DFT results

crystal	space group	case	experimental value	theory	calculated band-gap energy [eV]
CdZnS2	P-4m2	-1% biaxial strain in the (110) plane	-	GGA-PBE	1.4
ordered In1.5Ga0.5O3	R3, rhombohedral	-	-	HSE06@PBE	2.9
lithium scandium telluride LiScTe4	P21/c, monoclinic	applied [010]–[001] shear of +2.25%	-	HSE	0.6
SnSiO4	Cmmm	-	-	GW (G0W0 from LDA)	4.6
Li2OsFeN6	R-3	-	-	LDA	0.0
ordered InTe0.5Se0.5	R3m, rhombohedral	-	-	RPBE	0.2
ordered Hf0.4Zr0.6S1.4Se0.6	P3m1, trigonal	-	-	rev-vdW-DF2	0.4
ordered Sn0.125Si0.875C	P3m1, trigonal	+2.4% biaxial strain in (0001), no Poisson relaxation	-	HSEsol	1.9
vanadium(IV) oxide(R)	-	+2% biaxial strain in (001), no Poisson relaxation	unstrained VO2 (monoclinic): band gap 0.7 eV (semiconducting phase below 68 C)	GGA-PBEsol	0.0
chromite (FeCr2O4)	-	-1% (001) biaxial strain	unstrained FeCr2O4 (Fddd): band gap 2.5 eV (single crystal, 10 K, optical conductivity onset from reflectivity)	GGA-PBEsol	0.0
Ga2BAs3	Imm2, orthorhombic	-	-	HSE06@PBE	1.1
WZ indium monophosphide	-	-	InP (P63mc): band gap 1.42 eV (nanostructure, 300 K, photoluminescence)	GLLB-SC	1.2
lanthanum yttrium aluminum oxide LaYAl2O6	P4/mmm, tetragonal	-	-	LDA	3.1
ferroelectric lithium metatantalate	-	ε_[11-20] = +2%, uniaxial	unstrained LiTaO3 (R3c): band gap 4.6 eV	HSE06@PBE	5.6
BePO3	-	ultrathin sheet	-	HSE	4.8
intermetallic CoPtPdNi	Cmmm, orthorhombic	ε_[001] = +1%, uniaxial	-	GGA-PBE	0.0
tin tungsten oxide SnWO5	Pmn21, orthorhombic	at 3 GPa	-	r²SCAN	1.1
antifluorite dilithium oxide	-	-	band gap 8.0 eV	GGA-PBEsol	4.9
GaAl3S4	I-42m	at 5 GPa	-	r²SCAN	0.0
NbO2 (niobium(IV) oxide)	P42/mnm, tetragonal	using the VO2 cell parameters	unstrained NbO2 (I41/a): band gap 0.88 eV	HSE	0.0
SbVAs2F2	P-6m2, hexagonal	-4.5% (0001) biaxial strain	-	r²SCAN	0.0
CsCl-type ZnLa	Pm-3m, cubic	-	band gap 0 eV (B2, a metal, no gap)	GGA-PBE	0.0
lanthanum chromium boride LaCr2B6	Immm, orthorhombic	-	-	GGA-PBEsol	0.0
indium aluminum oxide InAlO3	Pm-3m, cubic	at 2 GPa	-	GGA-PBEsol	0.0